Calculated properties

Calculations on RbAsSe3 (P21) with r2SCAN + spin-orbit coupling yield a r²SCAN bandgap including SOC of 1.38 eV.

With r2SCAN + spin-orbit coupling, we obtain for Cs2BaSrBr6 (P21/c) a r²SCAN bandgap including SOC of 5.23 eV.

Calculations on CsTlSnO3 (C2/c) with r2SCAN + spin-orbit coupling yield a r²SCAN bandgap including SOC of 2.37 eV.

Calculations on Fr2LaInCl6 (Fm-3m) with r2SCAN + spin-orbit coupling yield a r²SCAN bandgap including SOC of 3.09 eV.

Calculations on BaSrSeF2 (P4mm) with r2SCAN + spin-orbit coupling yield a r²SCAN bandgap including SOC of 2.78 eV.

With r2SCAN + spin-orbit coupling, we obtain for LaAuOSe (P21) a r²SCAN bandgap including SOC of 1.55 eV.

With r2SCAN + spin-orbit coupling, we obtain for RbPbIF2 (Cmcm) a r²SCAN bandgap including SOC of 3.14 eV.

Calculations on BaLaCuSe3 (Pnma) with r2SCAN + spin-orbit coupling yield a r²SCAN bandgap including SOC of 1.36 eV.

With r2SCAN + spin-orbit coupling, we obtain for MgCdZn2O4 (I-42m) a r²SCAN bandgap including SOC of 1.33 eV.

With r2SCAN + spin-orbit coupling, we obtain for C8H8HgN4S2 (Fdd2) a r²SCAN bandgap including SOC of 2.83 eV.

Calculations on RbBe2RhF8 (R-3m) with r2SCAN + spin-orbit coupling yield a r²SCAN bandgap including SOC of 2.53 eV.

Calculations on Zn2VN3 (Cmc21) with r2SCAN + spin-orbit coupling yield a r²SCAN bandgap including SOC of 1.46 eV. In experiments on Zn2VN3 (alloy, P63mc), the band gap is 2.15 eV (film, optical transmittance edge).

Calculations on C15H16AlN3O (P-1) with r2SCAN + spin-orbit coupling yield a r²SCAN bandgap including SOC of 2.26 eV.

With r2SCAN + spin-orbit coupling, we obtain for Rb5Nb2S4Cl9 (Immm) a r²SCAN bandgap including SOC of 1.81 eV.

With r2SCAN + spin-orbit coupling, we obtain for AlAsO4 (I41md) a r²SCAN bandgap including SOC of 1.68 eV.

Calculations on KCuThSe3 (Cmcm) with r2SCAN + spin-orbit coupling yield a r²SCAN bandgap including SOC of 1.90 eV.